Simulation summary

When AgTaS3 in Cmcm (temperature: 300) is calculated with Boltzmann equation in PET-MAD, on a structure that the potential relaxed and DFT didn't, the mean lattice thermal conductivity at 300 K by the Boltzmann equation in a learned potential is 5.68 W/(m K), the lattice thermal conductivity in its best direction at 300 K by the Boltzmann equation in a learned potential is 7.94 W/(m K), the lattice thermal conductivity in its worst direction at 300 K by the Boltzmann equation in a learned potential is 1.72 W/(m K), the ratio of the best direction's lattice thermal conductivity to the worst's at 300 K by the Boltzmann equation in a learned potential is 4.61, the mean lattice thermal conductivity with one isotope of each element at 300 K by the Boltzmann equation in a learned potential is 5.74 W/(m K) and the mean width of the phonons, as a share of their frequency, at 300 K by the Boltzmann equation in a learned potential is 2.27 %.
When monoclinic Np1 O4 Tl1 in #14 (temperature: 300) is calculated with Boltzmann equation in PET-OMat, on a structure that the potential relaxed and DFT didn't, the mean lattice thermal conductivity at 300 K by the Boltzmann equation in a learned potential is 0.80 W/(m K), the lattice thermal conductivity in its best direction at 300 K by the Boltzmann equation in a learned potential is 1.11 W/(m K), the lattice thermal conductivity in its worst direction at 300 K by the Boltzmann equation in a learned potential is 0.21 W/(m K), the ratio of the best direction's lattice thermal conductivity to the worst's at 300 K by the Boltzmann equation in a learned potential is 5.32, the mean lattice thermal conductivity with one isotope of each element at 300 K by the Boltzmann equation in a learned potential is 0.80 W/(m K) and the mean width of the phonons, as a share of their frequency, at 300 K by the Boltzmann equation in a learned potential is 7.92 %.
We ran Boltzmann equation in PET-MAD, on a structure that the potential relaxed and DFT didn't on trigonal Ga3 In4 N7 in #144 (temperature: 300) and found that its mean lattice thermal conductivity at 300 K by the Boltzmann equation in a learned potential is 30.24 W/(m K), its lattice thermal conductivity in its best direction at 300 K by the Boltzmann equation in a learned potential is 36.80 W/(m K), its lattice thermal conductivity in its worst direction at 300 K by the Boltzmann equation in a learned potential is 26.95 W/(m K), its ratio of the best direction's lattice thermal conductivity to the worst's at 300 K by the Boltzmann equation in a learned potential is 1.37, its mean lattice thermal conductivity with one isotope of each element at 300 K by the Boltzmann equation in a learned potential is 30.70 W/(m K) and its mean width of the phonons, as a share of their frequency, at 300 K by the Boltzmann equation in a learned potential is 0.29 %.
When tetragonal Al2 Se1 Sn1 in #122 (temperature: 300) is calculated with Boltzmann equation in PET-MAD, on a structure that the potential relaxed and DFT didn't, the mean lattice thermal conductivity at 300 K by the Boltzmann equation in a learned potential is 8.69 W/(m K), the lattice thermal conductivity in its best direction at 300 K by the Boltzmann equation in a learned potential is 9.13 W/(m K), the lattice thermal conductivity in its worst direction at 300 K by the Boltzmann equation in a learned potential is 7.81 W/(m K), the ratio of the best direction's lattice thermal conductivity to the worst's at 300 K by the Boltzmann equation in a learned potential is 1.17, the mean lattice thermal conductivity with one isotope of each element at 300 K by the Boltzmann equation in a learned potential is 8.96 W/(m K) and the mean width of the phonons, as a share of their frequency, at 300 K by the Boltzmann equation in a learned potential is 1.00 %.
We ran Boltzmann equation in PET-MAD, on a structure that the potential relaxed and DFT didn't on Cs3GaSb2 in Immm (temperature: 300) and found that its mean lattice thermal conductivity at 300 K by the Boltzmann equation in a learned potential is 0.27 W/(m K), its lattice thermal conductivity in its best direction at 300 K by the Boltzmann equation in a learned potential is 0.32 W/(m K), its lattice thermal conductivity in its worst direction at 300 K by the Boltzmann equation in a learned potential is 0.20 W/(m K), its ratio of the best direction's lattice thermal conductivity to the worst's at 300 K by the Boltzmann equation in a learned potential is 1.60, its mean lattice thermal conductivity with one isotope of each element at 300 K by the Boltzmann equation in a learned potential is 0.28 W/(m K) and its mean width of the phonons, as a share of their frequency, at 300 K by the Boltzmann equation in a learned potential is 5.90 %.
We ran Boltzmann equation in PET-MAD, on a structure that the potential relaxed and DFT didn't on orthorhombic Al1 Ge1 in #61 (temperature: 300) and found that its mean lattice thermal conductivity at 300 K by the Boltzmann equation in a learned potential is 6.62 W/(m K), its lattice thermal conductivity in its best direction at 300 K by the Boltzmann equation in a learned potential is 7.37 W/(m K), its lattice thermal conductivity in its worst direction at 300 K by the Boltzmann equation in a learned potential is 5.43 W/(m K), its ratio of the best direction's lattice thermal conductivity to the worst's at 300 K by the Boltzmann equation in a learned potential is 1.36, its mean lattice thermal conductivity with one isotope of each element at 300 K by the Boltzmann equation in a learned potential is 6.75 W/(m K) and its mean width of the phonons, as a share of their frequency, at 300 K by the Boltzmann equation in a learned potential is 1.73 %.
When trigonal Al1 Ir1 O6 W1 in #149 (temperature: 300) is calculated with Boltzmann equation in PET-MAD, on a structure that the potential relaxed and DFT didn't, the mean lattice thermal conductivity at 300 K by the Boltzmann equation in a learned potential is 21.61 W/(m K), the lattice thermal conductivity in its best direction at 300 K by the Boltzmann equation in a learned potential is 21.67 W/(m K), the lattice thermal conductivity in its worst direction at 300 K by the Boltzmann equation in a learned potential is 21.58 W/(m K), the ratio of the best direction's lattice thermal conductivity to the worst's at 300 K by the Boltzmann equation in a learned potential is 1.00, the mean lattice thermal conductivity with one isotope of each element at 300 K by the Boltzmann equation in a learned potential is 21.73 W/(m K) and the mean width of the phonons, as a share of their frequency, at 300 K by the Boltzmann equation in a learned potential is 1.00 %.
When rhombohedral Lu1 O2 Rb1 in #166 (temperature: 300) is calculated with Boltzmann equation in PET-MAD, on a structure that the potential relaxed and DFT didn't, the mean lattice thermal conductivity at 300 K by the Boltzmann equation in a learned potential is 9.36 W/(m K), the lattice thermal conductivity in its best direction at 300 K by the Boltzmann equation in a learned potential is 11.19 W/(m K), the lattice thermal conductivity in its worst direction at 300 K by the Boltzmann equation in a learned potential is 5.70 W/(m K), the ratio of the best direction's lattice thermal conductivity to the worst's at 300 K by the Boltzmann equation in a learned potential is 1.96, the mean lattice thermal conductivity with one isotope of each element at 300 K by the Boltzmann equation in a learned potential is 9.44 W/(m K) and the mean width of the phonons, as a share of their frequency, at 300 K by the Boltzmann equation in a learned potential is 1.93 %.
When monoclinic Bi1 Hg1 Mg2 Na7 O12 Te1 in #3 (temperature: 300) is calculated with Boltzmann equation in PET-MAD, on a structure that the potential relaxed and DFT didn't, the mean lattice thermal conductivity at 300 K by the Boltzmann equation in a learned potential is 1.82 W/(m K), the lattice thermal conductivity in its best direction at 300 K by the Boltzmann equation in a learned potential is 2.30 W/(m K), the lattice thermal conductivity in its worst direction at 300 K by the Boltzmann equation in a learned potential is 1.56 W/(m K), the ratio of the best direction's lattice thermal conductivity to the worst's at 300 K by the Boltzmann equation in a learned potential is 1.48, the mean lattice thermal conductivity with one isotope of each element at 300 K by the Boltzmann equation in a learned potential is 1.82 W/(m K) and the mean width of the phonons, as a share of their frequency, at 300 K by the Boltzmann equation in a learned potential is 3.11 %.
When monoclinic Fe1 K1 O4 Pt1 in #11 (temperature: 300) is calculated with Boltzmann equation in PET-OMat, on a structure that the potential relaxed and DFT didn't, the mean lattice thermal conductivity at 300 K by the Boltzmann equation in a learned potential is 5.66 W/(m K), the lattice thermal conductivity in its best direction at 300 K by the Boltzmann equation in a learned potential is 10.50 W/(m K), the lattice thermal conductivity in its worst direction at 300 K by the Boltzmann equation in a learned potential is 1.64 W/(m K), the ratio of the best direction's lattice thermal conductivity to the worst's at 300 K by the Boltzmann equation in a learned potential is 6.41, the mean lattice thermal conductivity with one isotope of each element at 300 K by the Boltzmann equation in a learned potential is 5.70 W/(m K) and the mean width of the phonons, as a share of their frequency, at 300 K by the Boltzmann equation in a learned potential is 1.77 %.
When CuGaSe2 in P-4m2 (temperature: 300) is calculated with Boltzmann equation in PET-MAD, on a structure that the potential relaxed and DFT didn't, the mean lattice thermal conductivity at 300 K by the Boltzmann equation in a learned potential is 7.26 W/(m K), the lattice thermal conductivity in its best direction at 300 K by the Boltzmann equation in a learned potential is 7.61 W/(m K), the lattice thermal conductivity in its worst direction at 300 K by the Boltzmann equation in a learned potential is 6.56 W/(m K), the ratio of the best direction's lattice thermal conductivity to the worst's at 300 K by the Boltzmann equation in a learned potential is 1.16, the mean lattice thermal conductivity with one isotope of each element at 300 K by the Boltzmann equation in a learned potential is 7.34 W/(m K) and the mean width of the phonons, as a share of their frequency, at 300 K by the Boltzmann equation in a learned potential is 2.38 %.
We ran Boltzmann equation in PET-MAD, on a structure that the potential relaxed and DFT didn't on triclinic Pt1 Ru3 Sb10 Te2 in #1 (temperature: 300, grain: 50) and found that its mean lattice thermal conductivity at 300 K by the Boltzmann equation in a learned potential is 8.96 W/(m K), its lattice thermal conductivity in its best direction at 300 K by the Boltzmann equation in a learned potential is 9.42 W/(m K), its lattice thermal conductivity in its worst direction at 300 K by the Boltzmann equation in a learned potential is 8.66 W/(m K), its ratio of the best direction's lattice thermal conductivity to the worst's at 300 K by the Boltzmann equation in a learned potential is 1.09, its mean lattice thermal conductivity with one isotope of each element at 300 K by the Boltzmann equation in a learned potential is 9.07 W/(m K) and its mean width of the phonons, as a share of their frequency, at 300 K by the Boltzmann equation in a learned potential is 0.43 %.
When monoclinic Ca3 O6 Sb2 in #14 (temperature: 300) is calculated with Boltzmann equation in PET-MAD, on a structure that the potential relaxed and DFT didn't, the mean lattice thermal conductivity at 300 K by the Boltzmann equation in a learned potential is 1.51 W/(m K), the lattice thermal conductivity in its best direction at 300 K by the Boltzmann equation in a learned potential is 1.81 W/(m K), the lattice thermal conductivity in its worst direction at 300 K by the Boltzmann equation in a learned potential is 1.33 W/(m K), the ratio of the best direction's lattice thermal conductivity to the worst's at 300 K by the Boltzmann equation in a learned potential is 1.35, the mean lattice thermal conductivity with one isotope of each element at 300 K by the Boltzmann equation in a learned potential is 1.51 W/(m K) and the mean width of the phonons, as a share of their frequency, at 300 K by the Boltzmann equation in a learned potential is 3.26 %.
We ran Boltzmann equation in PET-MAD, on a structure that the potential relaxed and DFT didn't on tetragonal O4 Sn1 Zr1 in #119 (temperature: 300) and found that its mean lattice thermal conductivity at 300 K by the Boltzmann equation in a learned potential is 19.19 W/(m K), its lattice thermal conductivity in its best direction at 300 K by the Boltzmann equation in a learned potential is 23.11 W/(m K), its lattice thermal conductivity in its worst direction at 300 K by the Boltzmann equation in a learned potential is 11.35 W/(m K), its ratio of the best direction's lattice thermal conductivity to the worst's at 300 K by the Boltzmann equation in a learned potential is 2.03, its mean lattice thermal conductivity with one isotope of each element at 300 K by the Boltzmann equation in a learned potential is 19.50 W/(m K) and its mean width of the phonons, as a share of their frequency, at 300 K by the Boltzmann equation in a learned potential is 1.24 %.
When hexagonal barium nickelate in #194 (temperature: 300) is calculated with Boltzmann equation in PET-MAD, on a structure that the potential relaxed and DFT didn't, the mean lattice thermal conductivity at 300 K by the Boltzmann equation in a learned potential is 16.58 W/(m K), the lattice thermal conductivity in its best direction at 300 K by the Boltzmann equation in a learned potential is 43.35 W/(m K), the lattice thermal conductivity in its worst direction at 300 K by the Boltzmann equation in a learned potential is 3.19 W/(m K), the ratio of the best direction's lattice thermal conductivity to the worst's at 300 K by the Boltzmann equation in a learned potential is 13.59, the mean lattice thermal conductivity with one isotope of each element at 300 K by the Boltzmann equation in a learned potential is 17.55 W/(m K) and the mean width of the phonons, as a share of their frequency, at 300 K by the Boltzmann equation in a learned potential is 1.34 %.
We ran Boltzmann equation in PET-MAD, on a structure that the potential relaxed and DFT didn't on rhombohedral La1 Mg2 O6 Sb1 in #146 (temperature: 300, grain: 20) and found that its mean lattice thermal conductivity at 300 K by the Boltzmann equation in a learned potential is 4.51 W/(m K), its lattice thermal conductivity in its best direction at 300 K by the Boltzmann equation in a learned potential is 4.81 W/(m K), its lattice thermal conductivity in its worst direction at 300 K by the Boltzmann equation in a learned potential is 3.92 W/(m K), its ratio of the best direction's lattice thermal conductivity to the worst's at 300 K by the Boltzmann equation in a learned potential is 1.23, its mean lattice thermal conductivity with one isotope of each element at 300 K by the Boltzmann equation in a learned potential is 4.53 W/(m K) and its mean width of the phonons, as a share of their frequency, at 300 K by the Boltzmann equation in a learned potential is 1.96 %.
When orthorhombic B2 C8 Sr1 in #52 (temperature: 300) is calculated with Boltzmann equation in PET-MAD, on a structure that the potential relaxed and DFT didn't, the mean lattice thermal conductivity at 300 K by the Boltzmann equation in a learned potential is 48.79 W/(m K), the mean lattice thermal conductivity with one isotope of each element at 300 K by the Boltzmann equation in a learned potential is 56.10 W/(m K), the mean width of the phonons, as a share of their frequency, at 300 K by the Boltzmann equation in a learned potential is 0.80 %, the share of the lattice thermal conductivity that is tunnelling between modes at 300 K by the Boltzmann equation in a learned potential is 2.10 %, the share of the heat-carrying phonons' scattering that is by four-phonon collisions at 300 K by the Boltzmann equation in a learned potential is 3.7 % and the free path beyond which half of the heat is carried at 300 K by the Boltzmann equation in a learned potential is 45.8 nm.
We ran Boltzmann equation in PET-MAD, on a structure that the potential relaxed and DFT didn't on Tl3YO6 in Ia-3 (temperature: 300, grain: 50) and found that its mean lattice thermal conductivity at 300 K by the Boltzmann equation in a learned potential is 3.80 W/(m K), its lattice thermal conductivity in its best direction at 300 K by the Boltzmann equation in a learned potential is 3.80 W/(m K), its lattice thermal conductivity in its worst direction at 300 K by the Boltzmann equation in a learned potential is 3.80 W/(m K), its ratio of the best direction's lattice thermal conductivity to the worst's at 300 K by the Boltzmann equation in a learned potential is 1.00, its mean lattice thermal conductivity with one isotope of each element at 300 K by the Boltzmann equation in a learned potential is 3.80 W/(m K) and its mean width of the phonons, as a share of their frequency, at 300 K by the Boltzmann equation in a learned potential is 3.40 %.
When orthorhombic Ga2 Ru1 in #70 (temperature: 300, grain: 50) is calculated with Boltzmann equation in PET-MAD, on a structure that the potential relaxed and DFT didn't, the mean lattice thermal conductivity at 300 K by the Boltzmann equation in a learned potential is 6.25 W/(m K), the lattice thermal conductivity in its best direction at 300 K by the Boltzmann equation in a learned potential is 7.89 W/(m K), the lattice thermal conductivity in its worst direction at 300 K by the Boltzmann equation in a learned potential is 5.05 W/(m K), the ratio of the best direction's lattice thermal conductivity to the worst's at 300 K by the Boltzmann equation in a learned potential is 1.56, the mean lattice thermal conductivity with one isotope of each element at 300 K by the Boltzmann equation in a learned potential is 6.40 W/(m K) and the mean width of the phonons, as a share of their frequency, at 300 K by the Boltzmann equation in a learned potential is 1.29 %. When it is measured, the thermal conductivity is 7 W/(m K) (polycrystal, 95% dense, 295 K, laser flash).
We ran Boltzmann equation in PET-MAD, on a structure that the potential relaxed and DFT didn't on MgCdS2 in Pmn21 (temperature: 300) and found that its mean lattice thermal conductivity at 300 K by the Boltzmann equation in a learned potential is 6.81 W/(m K), its lattice thermal conductivity in its best direction at 300 K by the Boltzmann equation in a learned potential is 8.87 W/(m K), its lattice thermal conductivity in its worst direction at 300 K by the Boltzmann equation in a learned potential is 3.43 W/(m K), its ratio of the best direction's lattice thermal conductivity to the worst's at 300 K by the Boltzmann equation in a learned potential is 2.59, its mean lattice thermal conductivity with one isotope of each element at 300 K by the Boltzmann equation in a learned potential is 7.09 W/(m K) and its mean width of the phonons, as a share of their frequency, at 300 K by the Boltzmann equation in a learned potential is 0.97 %.
We ran Boltzmann equation in PET-MAD, on a structure that the potential relaxed and DFT didn't on trigonal Cu1 Sc1 Se2 in #164 (temperature: 300) and found that its mean lattice thermal conductivity at 300 K by the Boltzmann equation in a learned potential is 2.02 W/(m K), its mean lattice thermal conductivity with one isotope of each element at 300 K by the Boltzmann equation in a learned potential is 2.03 W/(m K), its mean width of the phonons, as a share of their frequency, at 300 K by the Boltzmann equation in a learned potential is 6.02 %, its share of the lattice thermal conductivity that is tunnelling between modes at 300 K by the Boltzmann equation in a learned potential is 7.15 %, its share of the heat-carrying phonons' scattering that is by four-phonon collisions at 300 K by the Boltzmann equation in a learned potential is 9.2 % and its free path beyond which half of the heat is carried at 300 K by the Boltzmann equation in a learned potential is 62.5 nm.
We ran Boltzmann equation in PET-MAD, on a structure that the potential relaxed and DFT didn't on monoclinic ordered Ge0.5Si2.5As2 in #12 (temperature: 300) and found that its mean lattice thermal conductivity at 300 K by the Boltzmann equation in a learned potential is 19.77 W/(m K), its lattice thermal conductivity in its best direction at 300 K by the Boltzmann equation in a learned potential is 36.48 W/(m K), its lattice thermal conductivity in its worst direction at 300 K by the Boltzmann equation in a learned potential is 3.52 W/(m K), its ratio of the best direction's lattice thermal conductivity to the worst's at 300 K by the Boltzmann equation in a learned potential is 10.35, its mean lattice thermal conductivity with one isotope of each element at 300 K by the Boltzmann equation in a learned potential is 20.25 W/(m K) and its mean width of the phonons, as a share of their frequency, at 300 K by the Boltzmann equation in a learned potential is 0.40 %.
When Sr3Nb4O8Te in P21/m (temperature: 300) is calculated with Boltzmann equation in PET-MAD, on a structure that the potential relaxed and DFT didn't, the mean lattice thermal conductivity at 300 K by the Boltzmann equation in a learned potential is 7.84 W/(m K), the lattice thermal conductivity in its best direction at 300 K by the Boltzmann equation in a learned potential is 10.97 W/(m K), the lattice thermal conductivity in its worst direction at 300 K by the Boltzmann equation in a learned potential is 2.79 W/(m K), the ratio of the best direction's lattice thermal conductivity to the worst's at 300 K by the Boltzmann equation in a learned potential is 3.93, the mean lattice thermal conductivity with one isotope of each element at 300 K by the Boltzmann equation in a learned potential is 7.90 W/(m K) and the mean width of the phonons, as a share of their frequency, at 300 K by the Boltzmann equation in a learned potential is 0.78 %.
When cubic strontium lutetium oxide in #227 (temperature: 300) is calculated with Boltzmann equation in PET-MAD, on a structure that the potential relaxed and DFT didn't, the mean lattice thermal conductivity at 300 K by the Boltzmann equation in a learned potential is 10.20 W/(m K), the lattice thermal conductivity in its best direction at 300 K by the Boltzmann equation in a learned potential is 10.20 W/(m K), the lattice thermal conductivity in its worst direction at 300 K by the Boltzmann equation in a learned potential is 10.20 W/(m K), the ratio of the best direction's lattice thermal conductivity to the worst's at 300 K by the Boltzmann equation in a learned potential is 1.00, the mean lattice thermal conductivity with one isotope of each element at 300 K by the Boltzmann equation in a learned potential is 10.21 W/(m K) and the mean width of the phonons, as a share of their frequency, at 300 K by the Boltzmann equation in a learned potential is 2.08 %.